DFT results

HISS run on Sr2CuP2O8 [C2/m], (001) surface, 6.3 Å film (remark: not the ground state) finished: ionization energy = 7.9 eV
DFT-PBEsol run on strontium tin telluride SrSn₂Te₃ [P-3m1, #164], (11-20) slab, 9.0 Å thin film finished: ionization energy = 4.3 eV
DFT-PBEsol run on francium potassium chloride FrKCl₂ [R-3m, #166], (11-20) slab, 7.0 Å thin film finished: ionization energy = 5.4 eV
DFT-PBEsol run on Ba₂SeTe(110) surface [P4/mmm, #123], 13.5 Å thin film finished: ionization energy = 4.4 eV
r²SCAN+D3(BJ) run on titanium tin selenide TiSnSe₄ [P2/c, #13], two-dimensional structure, 2-layer finished: ionization energy = 6.1 eV
DFT-PBEsol run on potassium sodium iridium hydride K₂NaIrH₆ [Fm-3m, #225], (110) slab, 8.5 Å thin film finished: ionization energy = 4.2 eV
HLE17 run on BeZn₂SSe₂(100) surface [Imm2, #44], 3.8 Å thin film finished: ionization energy = 7.3 eV
DFT-r2SCAN run on Hg2SeTe [Pmn21], (110) surface, 4.0 Å film finished: ionization energy = 5.6 eV
DFT-HSE06 run on CoCl3, neutral Cl vacancy in a sheet, 32-atom cell (remark: doubtful: the cell may not be fully relaxed) finished: ionization energy = 7.4 eV
DFT-r2SCAN run on SiSn(10-10) surface [P-3m1, #164], H-terminated 14.7 Å slab finished: ionization energy = 4.5 eV
DFT-PBEsol run on CsScS2 [P63/mmc], (11-20) surface, 7.7 Å film finished: ionization energy = 4.2 eV
SOGGA run on Sb2Se3 [P21/m], (010) surface, 8.0 Å film finished: ionization energy = 5.0 eV; vs expt.: Sb2Se3 (orthorhombic, Pbnm setting, Pnma): ionisation energy = 5.13 eV ((100) face, XPS valence band edge and secondary electron cut-off)